Simulation summary

| Crystal | Space group | System | Method | Remark | Result | measured |
|---|---|---|---|---|---|---|
| Au2MnGeSe4 | I-42m | - | hybrid DFT (HSE06) | - | calculated E$_{gap}$ 0.0 eV | - |
| In$_{3}$Zr$_{2}$Hf$_{3}$ | Immm | - | DFT (LDA) | - | N(E) within ~0.2 eV of E$_{F}$ 0.827 states/eV per atom | - |
| AlGaBAs$_{3}$ | Cm | using the GaAlBP$_{3}$ cell parameters | DFT (r2SCAN) | - | compression modulus 148 GPa | - |
| Fe4CoPd3B4 | Amm2 | on the lattice of Fe4CoNi3B4 | DFT (r2SCAN) | - | average nearest-neighbor distance 2.058 Å; average of the 15 shortest interatomic distances from the Pd site 2.481 Å | - |
| Fe6Mn5Ni | Immm | on the lattice of Fe6Pt5Ni | DFT (PBEsol) | - | average nearest-neighbor distance 2.618 Å; average of the 12 shortest interatomic distances from the Mn site 2.641 Å | - |
| CoTiY$_{2}$Si$_{2}$ | P$\bar{4}$m2 | - | PET-OMat-S (machine-learned potential) | - | elastic stiffness coefficient c$_{44}$ 43.10 GPa; Poisson's ratio (Voigt–Reuss–Hill average) 0.307; v$_{L}$ (polycrystal) 5.583 km/s; polycrystalline transverse sound velocity 2.944 km/s; elastic-constant Debye temperature T$_{D}$ 368.0 K | - |
| CrRbF$_{3}$ | C2/m | - | DFT (PBEsol) | - | largest single-site spin moment (m$_{max}$) 3.454 μ_B | - |
| cubic Laves phase Mn$_{2}$Zr | - | - | PET-OMat-S (machine-learned potential) | - | ΔH$_{f}$ -0.2 eV atom⁻¹ | Mn2Zr (P63/mmc): formation enthalpy -74.1 kJ/mol (powder, high-temperature direct synthesis calorimetry) |
| Ti$_{6}$C$_{3}$N$_{2}$ | C2/m | (010) plane strained biaxially by -2% | DFT (r2SCAN) | - | longest C–neighbour distance in the first coordination sphere 2.173 Å; relative change in the (010) interplanar spacing 1.078 % | - |
| digallium trisulfide (Ga$_{2}$S$_{3}$) | Cm | +1.6% uniaxial strain parallel to [001] | DFT (r2SCAN) | - | strain-induced change in total energy 0.593 meV/atom; longitudinal stress in uniaxial tension (+) or compression (−) 0.602 GPa | - |
| HfSmSi | I4/mmm | - | SevenNet-l3i5 (machine-learned potential) | - | frequency of the lowest Γ-point optical mode (negative values denote imaginary frequencies) 70.01 cm^-1 | - |
| FePtCo$_{4}$ | Pmm2 | - | DFT (LDA) | - | N(E) within ~0.2 eV of E$_{F}$ 1.092 states/eV per atom; degree of spin polarisation around E$_{F}$ -44.25 %; largest single-site spin moment (m$_{max}$) 2.489 μ_B; atomic orbital magnetic moment (most magnetic element) 0.072 μ_B | - |
| TiAlO3 | R3m | - | DFT (r2SCAN) | - | total magnetic moment per atom 0.2 μ_B/atom | - |
| Al$_{2}$AgS$_{3}$I | Cm | - | DFT (r2SCAN) | - | average electron effective mass 0.27 m_0 | - |
| Ta4MoSi3C8 | P3m1 | - | WC | - | N(E) within ~0.4 eV of E$_{F}$ 0.428 states/eV per atom | - |
| Cu$_{3}$ScP$_{2}$ | P$\bar{3}$m1 | - | DFT (PBEsol) | - | V/N 13 A^3/atom | - |
| Bi$_{3}$Zn$_{4}$Cs | P4/mmm | - | DFT (PBEsol) | doubtful | N(E) within ~0.2 eV of E$_{F}$ 0.126 states/eV per atom | - |
| InAuAs2 | C2/m | +1.6% biaxial strain in the (001) plane | DFT (PBEsol) | - | V/N 22 A^3/atom | - |
| CuHgTa | P4/nmm | - | DFT (r2SCAN) | - | V/N 17 A^3/atom | - |
| ordered Hf$_{1.5}$Ti$_{0.5}$CrSi$_{2}$ | Amm2 | -1% uniaxial strain parallel to [100] | DFT (PBEsol) | - | N(E) within ~0.2 eV of E$_{F}$ 0.490 states/eV per atom; strain-induced change in total energy 0.938 meV/atom; longitudinal stress in uniaxial tension (+) or compression (−) -1.985 GPa | - |
| Zn$_{3}$FeY$_{4}$ | P4/mmm | - | DFT (LDA) | - | total magnetic moment per atom 0.1 μ_B/atom | - |
| ordered Cd$_{0.6}$Zn$_{0.4}$S$_{0.2}$Te$_{0.8}$ | Cm | - | DFT (PBEsol) | - | m$_{h}$* (harmonic average over directions) 0.168 m_0 | - |
| Ti$_{2}$Si$_{3}$C$_{5}$ | I$\bar{4}$m2 | - | DFT (PBEsol) | doubtful: the gap is so narrow that the bands may be inverted | m$_{h}$* (harmonic average over directions) 0.676 m_0 | - |
| InGe$_{2}$ | I4/mmm | - | LDA (VWN) | - | N(E) within ~0.2 eV of E$_{F}$ 0.442 states/eV per atom; mean Fermi speed 11.47 10⁵ m/s | - |
| Ba2CdAs2 | Ibam | +4.5% shear strain between [001] and [010] | DFT (r2SCAN) | - | calculated E$_{gap}$ 1.0 eV | - |
| MgTlSbBr$_{6}$ | P312 | - | DFT (PBEsol) | - | m$_{h}$* (harmonic average over directions) 1.678 m_0; polycrystalline shear modulus in the Voigt-Reuss-Hill approximation 5.97 GPa; Young's modulus (Voigt–Reuss–Hill average) 15.97 GPa; elastic stiffness coefficient c$_{11}$ 32.95 GPa; elastic stiffness coefficient c$_{12}$ 19.21 GPa | - |
| MnF$_{6}$ | R$\bar{3}$ | - | HSE06+D3(BJ) | - | calculated E$_{gap}$ 1.7 eV | - |
| PbHgNaSb | F$\bar{4}$3m | - | DFT (PBEsol) | - | compression modulus 38 GPa | - |
| NbFeBiSrO$_{6}$ | R3 | (0001) plane strained biaxially by -1.5% | DFT (r2SCAN) | - | total magnetic moment per atom 0.4 μ_B/atom | - |
| BiCr$_{2}$Te$_{6}$ | P$\bar{3}$1m | - | DFT (PBEsol) | - | V/N 27 A^3/atom | - |
| hexagonal magnesium boronitride | - | - | hybrid DFT (HSE06) | - | calculated smallest valence-to-conduction band gap at the same k-point 2.598 eV | - |
| PtSnS$_{4}$ | P3m1 | - | B3LYP | - | calculated smallest valence-to-conduction band gap at the same k-point 2.620 eV | - |